{"formula": "Li2RhAl", "sg": "F-43m, #216", "xc": "r2SCAN", "calculated VBM–CBM gap [eV]": 0.00}
{"formula": "Zr4PtGa3", "sg": "Pmm2, #25", "case": "neutral gallium vacancy (VGa) (site 2 of 3), 32-atom supercell, elemental reference states", "xc": "r2SCAN", "energy of formation [eV]": 3.03}
{"formula": "Na3InSb2", "sg": "P21/c, #14", "case": "tin replacing antimony (SnSb) (site 3 of 4), substitution level 1/16", "xc": "PBEsol", "remark": "doubtful", "substitutional energy [eV]": 0.90}
{"formula": "silver arsenate", "sg": "R3c, #161", "xc": "PBEsol", "remark": "doubtful: the gap is so narrow that the bands may be crossed or inverted", "calculated VBM–CBM gap [eV]": 0.09, "experiment": "Ag3AsO4 (P-43n): band gap 1.6 eV (powder)"}
{"formula": "Tl2ZrCl4Br2", "sg": "C2/m, #12", "xc": "HSE06", "E_form [eV/atom]": -1.57}
{"formula": "VFe4AlSi2", "sg": "R-3m, #166", "xc": "PET-OMat-S (machine-learned potential)", "V/N [Å³/atom]": 11.0}
{"formula": "Cu2CdSnS3Se", "sg": "Cm, #8", "case": "neutral antisite sulfur on the selenium sublattice (SSe), 32 atoms per supercell", "xc": "HISS", "calculated occupied-unoccupied gap [eV]": 1.441}
{"formula": "Pb3SnSe4", "sg": "C2/m, #12", "case": "(010) surface, 10.7 Å thin film", "xc": "HISS+SOC", "CBM depth below vacuum [eV]": 4.69}
{"formula": "NiAgCu2", "sg": "R-3m, #166", "case": "(11-20) surface, 5.2 Å thin film", "xc": "HSE06", "magnetization M [μB per atom]": 0.23}
{"formula": "Sc5HfN4", "sg": "C2/m, #12", "xc": "SG4", "remark": "doubtful: it includes the strain energy of another functional's geometry", "E_form [eV/atom]": -1.62}
{"formula": "CoNi2Se4", "sg": "C2/m", "xc": "BEEF-vdW", "DOS near E_F (about ±0.2 eV) [states/eV per atom]": 0.625}
{"formula": "CrPd2O6", "case": "nanosheet", "xc": "TPSS", "largest local spin magnetic moment μ_spin [μB]": 2.029}